Simulation summary

| compound | symmetry | system | theory | result | experiment |
|---|---|---|---|---|---|
| CaAgBi | P63mc | - | r2SCAN | cell parameter a 4.850 angstrom; lattice parameter c 7.837 angstrom; ρ_calc 7.425 g/cm3; average nearest-neighbor distance ⟨dNN⟩ 2.989 angstrom | a = 4.802, c = 7.826 Å (powder XRD) |
| Ag₂SiSe₃ | P2₁/c, monoclinic | under uniaxial strain of -3.6% in the [010] direction | HSE06 | cell parameter a 7.042 angstrom; unit-cell parameter b 6.750 angstrom; lattice parameter c 14.11 angstrom; ρ_calc 5.382 g/cm3; average nearest-neighbor distance ⟨dNN⟩ 2.397 angstrom; shortest Si nearest-neighbour distance 2.242 angstrom | - |
| InYTe₂ | Cm, monoclinic | - | PBEsol | cell parameter a 7.421 angstrom; unit-cell parameter b 4.286 angstrom; lattice parameter c 8.526 angstrom; ρ_calc 5.873 g/cm3; average nearest-neighbor distance ⟨dNN⟩ 3.129 angstrom; mean interatomic distance between yttrium and its 6 nearest neighbouring atoms 3.058 angstrom | - |
| AgIn₃Sb₂Te₂ | P4̄m2, tetragonal | (001) plane strained biaxially by +1% | r2SCAN | cell parameter a 4.654 angstrom; lattice parameter c 12.91 angstrom; ρ_calc 5.648 g/cm3; average nearest-neighbor distance ⟨dNN⟩ 2.821 angstrom; shortest In nearest-neighbour distance 2.834 angstrom; longest In bond length in the first coordination shell 2.857 angstrom | - |
| rock salt indium(III) nitride | Fm3̄m, cubic | - | r2SCAN | cell parameter a 4.662 angstrom; ρ_calc 8.445 g/cm3; average nearest-neighbor distance ⟨dNN⟩ 2.331 angstrom; mean interatomic distance between nitrogen and its 6 nearest neighbouring atoms 2.331 angstrom | InN (wurtzite, P63mc): density = 6810 kg/m³, or 6.81 g/cm³ (300 K) |
| In₂CO | R3̄m, rhombohedral | - | r2SCAN | cell parameter a 3.472 angstrom; lattice parameter c 33.97 angstrom; ρ_calc 7.241 g/cm3; average nearest-neighbor distance ⟨dNN⟩ 2.237 angstrom | - |
| HfTi2S6 | P-31m | -1% biaxial strain in the (0001) plane | r²SCAN+D3(BJ) | cell parameter a 5.974 angstrom; lattice parameter c 5.783 angstrom; ρ_calc 4.334 g/cm3; average nearest-neighbor distance ⟨dNN⟩ 2.433 angstrom; shortest S nearest-neighbour distance 2.424 angstrom; longest S bond length in the first coordination shell 2.506 angstrom | - |
| BiCuO₄ | Cmmm, orthorhombic | (001) plane strained biaxially by +1% | r2SCAN | cell parameter a 6.580 angstrom; unit-cell parameter b 6.600 angstrom; lattice parameter c 3.260 angstrom; ρ_calc 7.894 g/cm3; average nearest-neighbor distance ⟨dNN⟩ 1.978 angstrom; shortest O nearest-neighbour distance 1.906 angstrom | - |